Simulation summary

AsNOTh2 (No. 156), neutral thorium-site vacancy (next to 3 N and 1 O), 30-atom cell, from the pure elements by SevenNet-l3i5 (machine-learned potential) => formation energy 6.73 eV
H4Hf4I4Se3Te (No. 160) by r2SCAN+D3(BJ)+SOC => calculated band gap 1.75 eV
Ca4H2F2Br3Cl (Fmm2) by r2SCAN+D3(BJ) => mean distance from Cl to its 8 nearest neighbours 3.015 Å
Ba2PdRh3Sb4 (No. 21), germanium substituting for antimony (site 2 of 3), 1 in 12 by HSE => density of states within about 0.4 eV of the Fermi level 0.468 states/eV per atom
SSe2Sr3 (No. 164), (11-20) surface, 4.3 Å film by HSE => ionization potential 5.18 eV
Bi3CuO6 (No. 10) by optB86b-vdW (remark: doubtful: it includes the strain energy of another functional's geometry) => formation energy -1.19 eV per atom
Hf2S5SeTi, antimony substituting for hafnium (next to 6 S) in a sheet, 25% Sb by r²SCAN => height between the outermost atoms 3.054 Å, mean distance from the doped site to its 6 nearest neighbours 2.576 Å, change in area per atom 1.338 %
IrLa4SSe2 (No. 10), tellurium substituting for selenium (site 2 of 2), 1 in 8 by r²SCAN => density of states within about 0.4 eV of the Fermi level 0.675 states/eV per atom
As2In4NP (No. 111), germanium substituting for arsenic, 1 in 8 by GGA-PBEsol => substitution energy 1.10 eV
Sn3As2Se6 (P-3), Pb substituting for Sn (6-fold site), 1 in 9 by rev-vdW-DF2 => substitution energy -0.28 eV
CCrTi (No. 160), (11-20) surface, 7.4 Å film by GGA-PBEsol => calculated band gap 0.00 eV
BaLa2O6Sn (No. 14) by HSE => calculated band gap 5.08 eV
Ca2RhAgN (P4/mmm) by r²SCAN => density of states within about 0.4 eV of the Fermi level 0.359 states/eV per atom
Cl6MgV2 (No. 12) by DFT-LDA (remark: not the ground state; doubtful) => hole mass (harmonic mean over directions) 4.913 m_e
BaIn2Te4 (No. 125), neutral tellurium-site vacancy, 28-atom cell, from the pure elements by HSE (remark: doubtful: it includes the strain energy of another functional's geometry) => formation energy 1.98 eV
β-MgMoO4 by WC => calculated widest gap near the Fermi level 3.607 eV, calculated gap between filled and empty levels 3.607 eV [expt.: optical gap 4.97 eV (the energy at which the edge's Urbach tails converge, from 100 to 500 K, by optical absorption, on a single crystal)]